Task: estimate the B3LYP result for VAgCs₂S₄ (Fddd).
Answer: unit-cell edge length a 6.028 angstrom, b-axis lattice constant 14.610 angstrom and lattice parameter c 25.251 angstrom
In experiments on VAgCs2S4 (Fddd), a = 5.846, b = 13.943, c = 24.241 Å (diffraction, on the paper's own axes).

Task: estimate the r2SCAN0 result for tetradymite-type Sb2Te2Se (R-3m).
Answer: unit-cell edge length a 4.187 angstrom and lattice parameter c 31.539 angstrom
Experiment gives Sb2Te2Se (R-3m) a = 4.178, c = 29.896 Å (rhombohedral tetradymite, 300 K, hexagonal setting, powder XRD).

Task: estimate the BEEF-vdW result for perovskite TiYO₃.
Answer: unit-cell edge length a 5.728 angstrom, b-axis lattice constant 7.706 angstrom and lattice parameter c 5.352 angstrom
Experiment gives it a = 5.69, b = 7.583, c = 5.318 Å (127 K, diffraction, on the paper's own axes).

Q: What does optB86b-vdW give for InI (Cmcm)?
A: The unit-cell edge length a is 4.778 angstrom, the b-axis lattice constant is 12.716 angstrom and the lattice parameter c is 4.805 angstrom.
Measurements on it find a = 4.763, b = 12.781, c = 4.909 Å (diffraction, on the paper's own axes).